First-principles data

When GdRh2Si2 (I4/mmm) is calculated with optB86b-vdW, the energy of formation is -1.10 eV per atom.

We ran an optimally tuned hybrid with spin-orbit coupling on P2Se5 (P21/c) (on the r2SCAN+rVV10 structure) and found that its theoretical least direct gap is 2.40 eV.

We ran BEEF-vdW on monoclinic NaNiO₂ and found that its theoretical least direct gap is 0.50 eV.

When Ca₂ZnSi₂O₇ (P4̄2₁m) is calculated with r2SCAN+rVV10, the energy of formation is -3.04 eV per atom.

As measured, Ba5Nb4O15 (P-3m1) has a volume of 14.28 Å³/atom (298 K, diffraction). When hexagonal perovskite Ba₅Nb₄O₁₅ is calculated with r2SCANh, the volume is 14.3 Å³ per atom.

In the lab, Os (P63/mmc) shows a shear modulus of 275.2 GPa (single crystal, Hill average of measured single-crystal constants), a Young's modulus of 675.2 GPa (single crystal, Hill average of measured single-crystal constants), a Poisson's ratio of 0.25 (hcp), a C11 of 749.5 GPa (single crystal, 300 K), a C12 of 229.9 GPa (single crystal, 300 K) and a C13 of 217.8 GPa (single crystal, 300 K). We ran r2SCAN+D4 on Os (P63/mmc) and found that its isotropic shear modulus is 285 GPa, its isotropic Young's modulus is 703 GPa, its isotropic Poisson's ratio is 0.232, its elastic constant C11 is 800 GPa, its elastic constant C12 is 244 GPa and its elastic constant C13 is 238 GPa.

We ran HSE06+D3 on rhombohedral CrBr₃ (remark: D3 may have made this false; the highest polar mode's) and found that its TO phonon at Γ is 319 cm⁻¹.

In experiments on K3CdB5O10 (P21/c), the volume is 13.75 Å³/atom (296 K, diffraction). We ran r²SCAN on K₃CdB₅O₁₀ (P2₁/c) and found that its volume is 13.7 Å³ per atom.

As measured, Sb2Te3 (R-3m) has an electronic permittivity of 51 (in the basal plane). When rhombohedral Sb₂Te₃ (using r2SCAN+D4 cell and atomic positions) is calculated with r²SCAN, the electronic permittivity is 36.0.

Measurements on Tl2Hg3S4 (C2/c) find a volume of 25.07 Å³/atom (293 K, diffraction). When Tl2Hg3S4 (C2/c) is calculated with GGA-PBE (remark: it relaxed far from the starting structure), the volume is 29.7 Å³ per atom.

We ran B3LYP on pyrite-type RuO₂ and found that its spin moment of Ru is 1.04 μB.

When Na₂SiO₃ (Cmc2₁) is calculated with r2SCAN0, the theoretical least direct gap is 7.22 eV.

We ran HSEsol on kyawthuite (BiSbO₄) (C2/c) (remark: of the electrons alone, at long wavelengths) and found that its refractive index is 2.17 and its birefringence is 0.100.

When MnPS3 (C2/m) is calculated with r2SCAN+D4 (remark: in its own antiferromagnetic order), the net moment is 0.00 μB per atom.

We ran G0W0@r2SCAN, plus r2SCAN's shift by spin-orbit coupling on NaInTe₂ (I4/mcm) (cell and ions relaxed in r2SCAN+rVV10) and found that its theoretical band gap is 1.61 eV.

Experimentally, RuP2 (Pnnm) has an optical gap of 0.8 eV (single crystal, 298 K, contains 0.85 wt% Sn from flux, optical absorption edge). When marcasite-type RuP2 (Pnnm) is calculated with GGA-PBE, the theoretical band gap is 0.49 eV.